Simulation summary

In the lab, Gd (P63/mmc) shows a volume of 33.10 Å³/atom (diffraction). At the r²SCAN+D3 level, hcp Gd shows an average volume per atom of 33 A^3/atom.